Calculated properties

Formula, Space group, System, Functional, net spin moment [μB/atom], observed
tetragonal Fe2Ge2Y, I4/mmm, -, DFT (LDA), 0.00, -
orthorhombic Ir3O8W, Immm, -, MS-B86bl, 0.04, -
β-Co2As2O7, C2/m, -, mBJ, 0.55, -
tetragonal GdNSn, P4/nmm, at a pressure of 2 GPa, optB86b-vdW+U, 2.21, -
inverse Heusler Fe2GaNi, -, -, PBEsol+SOC, 1.21, "saturation moment per atom = 1.222 μB (inverse Heusler, Hg2CuTi type, SQUID magnetometry)"
CuAu-I-type MnPd, -, "biaxial ε∥ = +1%, (001) plane", r2SCAN+SOC, 0.00, -
trigonal F6InSbV, P3, "biaxial ε∥ = +2%, (0001) plane", LDA+U, 0.33, -
tetragonal Cu2I4Ni, I-42m, -, hybrid DFT (HSE06), 0.00, -
tetragonal Fe2MnTi3, P4/mmm, at a pressure of 2 GPa, WC, 0.08, -
monoclinic Fe3Ni2, C2/m, -, DFT-PBEsol, 1.74, "Fe0.6Ni0.4 (alloy, Fm-3m): saturation moment per atom = 1.8 μB (experimental value quoted from Swartzendruber et al.)"
hexagonal VZn3, P63/mmc, -, DFT-PBEsol, 0.19, -
trigonal MoRe2S5Te, P3m1, -, HISS, 0.17, -